First-principles data

compound  space group  system  functional  remark  calculated bandgap [eV]  expt.
PbSiGe2  P-4m2  -3% uniaxial strain along [110]  GGA-PBEsol  -  0.00  -
PbSnO3  P4mm  -  GGA-PBEsol  doubtful  1.22  PbSnO3 (Fd-3m): band gap 2.8 eV (powder, UV-vis diffuse reflectance)